With DFT (PBE), we obtain for In6N2P2SbAs [P3m1] (1 + 1 superlattice) (remark: doubtful: the k-mesh, or the interpolation on it, may be too coarse) a mean Sb–neighbor distance (4 nearest neighbors) of 2.801 Å.
Calculations on a sheet of NbSeTe (two monolayers stacked with a 180° twist, selenium above tellurium) with PBE+D3(BJ) (remark: doubtful) yield an E_vac − EF of 5.00 eV.
With MEAM (force field), we obtain for MnFeNi [#107] a C44 of 69.46 GPa, an ω_max(Γ) of the simulation cell of 244.8 1/cm, a ν_VRH of 0.350, a polycrystalline longitudinal sound velocity of 5.410 km/s, an isotropic aggregate VS of 2.602 km/s and a Debye temperature from elastic constants of 382.8 K.
Calculations on Sr6SnGeO2 [#51] (2:2 superlattice) with DFT (r2SCAN) yield a ΔEf of -1.64 eV atom⁻¹.
Calculations on a sheet of WSTe (parallel-stacked bilayer, S on top of Te) with hybrid DFT (HSE06) yield a calculated direct band gap of 1.017 eV.
Calculations on a sheet of Ga2TeSe (two layers, turned 180°, Te over Ga) with hybrid DFT (HSE06) (remark: doubtful) yield an E_vac − E_VBM of 5.92 eV.
With PET-OMAD-S (machine-learned potential), we obtain for MoWRe6 [P-6m2] (2 + 2 superlattice) a ΔEf of 0.11 eV atom⁻¹.
Calculations on ordered Hf0.5Zr0.5Cl4 [#3] (1:1 superlattice) with MACE-MPA-0+D3(BJ) (machine-learned potential) yield a ΔEf of -2.04 eV atom⁻¹.
With MACE-MPA-0 (machine-learned potential), we obtain for PtAs2 [#15] a B0 of 113 GPa. Experimentally, PtAs2 (Pa-3) has a bulk modulus of 220 GPa (high-pressure equation of state).
Calculations on BaSrTiRuO6 [#99] (1:1 superlattice) with DFT (PBE) yield a calculated density of 6.149 g/cm3, a mean distance to the closest neighbouring atom of 2.137 Å, an a-axis length of 3.972 Å, a c lattice constant of 8.044 Å, a mean Sr–neighbor distance (12 nearest neighbors) of 2.786 Å and a mean Ba–neighbor distance (12 nearest neighbors) of 2.855 Å.
With PBE+D3(BJ), we obtain for a sheet of MnBi2Te4 (parallel-stacked bilayer, Te on top of Bi) a net magnetic moment μ of 0.71 μ_B/atom.
With PBE0@PBE, we obtain for HfSiO4 [Cmmm] a calculated E_gap of 4.51 eV. Experiment gives HfSiO4 (amorphous) a band gap of 6.0 eV.
Calculations on GeC3 [#115] with PBEsol+D3 yield a ΔEf of 0.83 eV atom⁻¹.
With DFT (PBE), we obtain for D0a MoNi3 a ΔEf of -0.10 eV atom⁻¹.
With GFN1-xTB (tight binding), we obtain for NbWSe2S2 [#156] (4:4 superlattice) a D(E) averaged from about 0.4 eV below to about 0.4 eV above EF of 0.558 states/eV per atom.
With PBE+D3(BJ), we obtain for a sheet of CdF2 (two layers, turned 180°, F over Cd) an a-axis length of 3.579 Å, a mean distance to the closest neighbouring atom of 2.283 Å, a thickness t measured between outermost atomic centres of 5.830 Å and a center-to-center interlayer distance of 3.870 Å.
Calculations on Ru2Pt2GeSi3 [#6] with WC yield a D(E) averaged from about 0.4 eV below to about 0.4 eV above EF of 0.243 states/eV per atom.
With WC, we obtain for WGeSi [Cmmm] a D(E) averaged from about 0.4 eV below to about 0.4 eV above EF of 0.199 states/eV per atom.
Calculations on HgAl2S4 [I-4] with DFT (PBEsol) yield a ΔEf of -0.84 eV atom⁻¹.
With DFT (r2SCAN), we obtain for WCrN2 [#194] a calculated E_gap of 0.00 eV.
Calculations on tetrataenite (NiFe) with PW91 yield a D(E) averaged from about 0.4 eV below to about 0.4 eV above EF of 0.705 states/eV per atom, a spin polarization near the Fermi level of -48.73 % and a maximum site-projected spin moment of 2.758 μB. In experiments on Fe0.5Ni0.5 (alloy, Fm-3m), the ordered moment is 2.6 μB (for Fe, neutron diffraction and magnetometry).
Calculations on ZrTiCl2F2 [#164] (2:2 superlattice) with DFT (LDA) yield a calculated density of 3.434 g/cm3, a mean distance to the closest neighbouring atom of 2.123 Å, an a-axis length of 4.158 Å, a c lattice constant of 16.02 Å, a mean Ti–neighbor distance (2 nearest neighbors) of 1.954 Å and a mean Zr–neighbor distance (2 nearest neighbors) of 2.050 Å.
With DFT (LDA), we obtain for FeCo2CSn [#123] a net magnetic moment μ of 0.00 μ_B/atom.
Calculations on body-centered cubic V with DFT (PBEsol) yield a D(E) averaged from about 0.4 eV below to about 0.4 eV above EF of 1.632 states/eV per atom, a direction-averaged Drude plasma frequency of 8.081 eV and a mean ρ0 × λ over crystal directions of 3.507 10⁻¹⁶ Ω m². As measured, it has a plasma energy of 4.92 eV (from infrared Drude fit, optical).
With MACE-MPA-0 (machine-learned potential), we obtain for Si3GeSn2 [#8] a ΔEf of 0.09 eV atom⁻¹.
With hybrid DFT (HSE06), we obtain for ScBN2 [P3m1] a calculated E_gap of 3.17 eV.
Calculations on Sn2Si2CGe3 [Pmm2] with DFT (PBE) yield a V/N of 22.2 Å³ per atom.
With rev-vdW-DF2, we obtain for a sheet of PbHgTe2 a calculated E_gap of 0.45 eV.
With LAK, we obtain for ordered TiSe0.5S0.5 [#26] (1:1 superlattice) a calculated E_gap of 0.00 eV.
With DFT (PBE), we obtain for Ba3SrBiSb [#47] (2:2 superlattice) a calculated density of 5.232 g/cm3, a mean distance to the closest neighbouring atom of 3.586 Å, an a-axis length of 5.264 Å, a b of 5.316 Å, a c lattice constant of 18.83 Å and a mean Bi–neighbor distance (9 nearest neighbors) of 3.731 Å.
With DFT (LDA), we obtain for Pt2NiPdGe4 [#6] (2:2 superlattice) a calculated E_gap of 0.00 eV.
With DFT (PBE), we obtain for PdNiSeTe [#156] an a-axis length of 3.965 Å, a c lattice constant of 5.520 Å, a calculated density of 8.215 g/cm3, a mean distance to the closest neighbouring atom of 2.616 Å and a mean Se–neighbor distance (6 nearest neighbors) of 2.663 Å.